{"compound": "La2OSeF2", "space_group": "R-3m", "system": "I substituting for Se, 1 in 6", "method": "DD-PBE0", "remark": "doubtful: a hybrid seldom loses a moment, so this one has probably kept a false state from its start", "calculated max. energy gap near EF [eV]": 3.240, "calculated electronic gap between occupied and empty levels [eV]": 0.000, "M_tot per cell [μ_B]": 0.000, "largest local magnetic moment (spin contribution) [μ_B]": 0.000}
{"compound": "Na5InS4", "space_group": "P21/m", "method": "hybrid DFT (HSE06)", "calculated max. energy gap near EF [eV]": 3.091, "calculated electronic gap between occupied and empty levels [eV]": 3.091}
{"compound": "Ga3InN4", "space_group": "I-42m", "system": "neutral N vacancy (V_N), supercell of 32 atoms", "method": "DFT (r2SCAN)", "calculated max. energy gap near EF [eV]": 1.861, "calculated electronic gap between occupied and empty levels [eV]": 0.000, "measured": "Ga3InN4 (alloy, P63mc): band gap 2.55 eV (film, 105 nm, 295 K, optical transmission)"}
{"compound": "BeTe", "space_group": "R-3m", "system": "Bi substituting for Te (Bi_Te), 1 of 26 replaced", "method": "HSE06+D3(BJ)", "calculated max. energy gap near EF [eV]": 2.132, "calculated electronic gap between occupied and empty levels [eV]": 0.000, "measured": "undoped BeTe (F-43m): band gap 2.8 eV (indirect)"}
{"compound": "Al2In2PAs3", "space_group": "P-4m2", "system": "S substituting for P (S_P), 1 of 4 replaced", "method": "r²SCAN+rVV10", "calculated max. energy gap near EF [eV]": 1.181, "calculated electronic gap between occupied and empty levels [eV]": 0.000}
{"compound": "TiO2-II", "method": "rSCAN", "calculated max. energy gap near EF [eV]": 3.035, "calculated electronic gap between occupied and empty levels [eV]": 3.035, "measured": "TiO2 (Pbcn): band gap 3.18 eV (powder, nanostructure, valence-loss EELS and UV-VIS diffuse reflectance)"}
{"compound": "Mo3WSSe7", "space_group": "P3m1", "method": "DFT (PBEsol)", "calculated max. energy gap near EF [eV]": 0.612, "calculated electronic gap between occupied and empty levels [eV]": 0.612}
{"compound": "MgTe", "space_group": "R3m", "system": "In substituting for Mg (In_Mg) (site 1 of 3), 1 of 21 replaced", "method": "hybrid DFT (HSE06)", "calculated max. energy gap near EF [eV]": 1.873, "calculated electronic gap between occupied and empty levels [eV]": 0.406, "M_tot per cell [μ_B]": 1, "largest local magnetic moment (spin contribution) [μ_B]": 0.258, "measured": "undoped MgTe (F-43m): band gap 3.6 eV"}
{"compound": "PtRb3H5", "space_group": "P4/mbm", "method": "hybrid DFT (HSE06)", "calculated max. energy gap near EF [eV]": 3.681, "calculated electronic gap between occupied and empty levels [eV]": 3.681}
{"compound": "HCuTlSO5", "space_group": "P21/m", "method": "AM05", "calculated max. energy gap near EF [eV]": 2.272, "calculated electronic gap between occupied and empty levels [eV]": 0.300}
{"compound": "Pb4SSe3", "space_group": "Imm2", "method": "DFT (r2SCAN)", "calculated max. energy gap near EF [eV]": 0.493, "calculated electronic gap between occupied and empty levels [eV]": 0.493}
{"compound": "CuBC4N4", "space_group": "P-43m", "system": "Ta substituting for Cu, 1 in 4", "method": "PBE0", "calculated max. energy gap near EF [eV]": 2.318, "calculated electronic gap between occupied and empty levels [eV]": 2.071}
{"compound": "SnSi4C5", "space_group": "Cm", "system": "Al substituting for Si (Al_Si) (site 1 of 4), 1 of 12 replaced", "method": "mBJ", "calculated max. energy gap near EF [eV]": 1.761, "calculated electronic gap between occupied and empty levels [eV]": 0.000}
{"compound": "Mo4Se5Te3", "space_group": "Pm", "method": "TASK", "calculated max. energy gap near EF [eV]": 0.971, "calculated electronic gap between occupied and empty levels [eV]": 0.971}
{"compound": "VTaO5", "space_group": "Pnma", "system": "Ru substituting for vanadium (Ru_V), 1 of 4 replaced", "method": "LC-ωPBE", "remark": "doubtful", "calculated max. energy gap near EF [eV]": 7.157}
{"compound": "Zn2NI", "space_group": "Pnma", "method": "r²SCAN+D3(BJ)", "calculated max. energy gap near EF [eV]": 2.254, "calculated electronic gap between occupied and empty levels [eV]": 2.254}